Computed values

With HSE12+SOC, we obtain for PtTe2 in P-3m1 (+1% [11-20] uniaxial strain, lateral dimensions fixed) a density of electronic states g(E) within roughly 0.2 eV on either side of the Fermi level of 0.295 states/eV per atom, an average electron speed at the Fermi level of 4.864 10⁵ m/s, a strain energy per atom of 1.216 meV atom⁻¹ and a uniaxial stress (tension positive) of 1.542 GPa.
Calculations on BaPbW2O8 in I-4m2 with N12 yield an incompressibility of 59 GPa.
Calculations on CdTl2Cl2 in I4/mmm with r2SCAN meta-GGA yield an average volume per atom of 36.3 Å3/atom.
With r2SCAN meta-GGA, we obtain for RbAg2RhF6 in R-3 (under biaxial strain of +1.6% in the (11-20) plane, other dimensions fixed) a mean nearest-neighbour distance of 2.146 Å, a shortest Ag–X distance (X in the first shell) of 2.357 Å and a largest Ag–ligand distance in the first coordination shell of 2.369 Å.
Measurements on unstrained NbPt (phase not stated) find a band gap of 0 eV (a metal, no gap). With DFT (PBEsol), we obtain for NbPt in Pmma (+0.8% uniaxial strain along [001]) a calculated electronic band gap of 0.00 eV.
When Ga2O3 (C2/m) is measured, the highest zone-centre phonon is 766.7 cm⁻¹ (monoclinic beta, single crystal, 300 K, Raman scattering). Calculations on beta-Ga2O3 with DFT (PBEsol) (remark: without LO-TO splitting) yield an ω_max(Γ) of 734 cm-1.
With DFT-LDA, we obtain for KAlSi in P-6m2 (remark: doubtful: the gap is so narrow that the bands may be inverted) an effective mass of electrons of 0.29 m_0.
Calculations on PtInSi in F-43m with DFT (PBEsol) yield a ΔEf of -0.36 eV atom⁻¹.
Calculations on Ta3W2Cu in P4/mmm with HSEsol (remark: without LO-TO splitting) yield an ω_max(Γ) of 197 cm-1.
Calculations on HfZr3N in Pm-3m with DFT (PBEsol) yield an incompressibility of 147 GPa.
With DFT (PBEsol), we obtain for half-Heusler TiIrAs in F-43m (at a pressure of 8 GPa) (remark: without LO-TO splitting) an ω_max(Γ) of 276 cm-1.
With PET-OMat-S (machine-learned potential), we obtain for HgSnBiSb in I212121 an average volume per atom of 38.3 Å3/atom.
Calculations on Lu5YO9 in P31m with r2SCAN meta-GGA (remark: without LO-TO splitting) yield an ω_max(Γ) of 592 cm-1.
With HSE06 hybrid DFT, we obtain for MgMnC2O6 in R-3 (under biaxial strain of -1.5% in the (10-10) plane) a c of 15.18 Å, a density of 3.429 g/cm3, a mean nearest-neighbour distance of 1.447 Å, a shortest Mn–X distance (X in the first shell) of 2.180 Å, a largest Mn–ligand distance in the first coordination shell of 2.209 Å and a strain along the (10-10) plane normal of 1.039 %.
Calculations on MoN2F4 in P-1 (at a pressure of 4 GPa) with rVV10 yield a net spin moment of 0.29 μB per atom.
With DD-r2SCANH, we obtain for NaSnAlF6 in P1 a calculated minimum direct band gap of 8.197 eV.